DFT results

Task: estimate the GW (G0W0@r2SCAN) result for ordered Ga<sub>0.5</sub>Al<sub>0.5</sub>N [P3m1, no. 156] (start: r²SCAN).
Answer: theoretical band gap 4.70 eV

Task: estimate the DD-RSH-CAM with spin-orbit coupling result for MgZnO2 [P3m1].
Answer: theoretical band gap 5.43 eV
Measurements on Mg0.5Zn0.5O (alloy) find a band gap of 4.5 eV (film).

Task: estimate the DFT (r2SCAN) result for EuO [Fm-3m].
Answer: theoretical band gap 0.00 eV
As measured, it has an optical gap of 1.11 eV (rock-salt, 300 K).

Q: What does DD-r2SCANH with spin-orbit coupling give for ordered In<sub>0.75</sub>Ga<sub>0.25</sub>P [P-43m, no. 215]?
A: The theoretical band gap is 1.66 eV.
In the lab, In0.75Ga0.25P (P63mc) shows a band gap of 1.6 eV (nanostructure, 10 K, photoluminescence assigned to band-to-band emission).

Task: estimate the DFT (r2SCAN) result for cubic SrVO3 [Pm-3m].
Answer: theoretical band gap 0.00 eV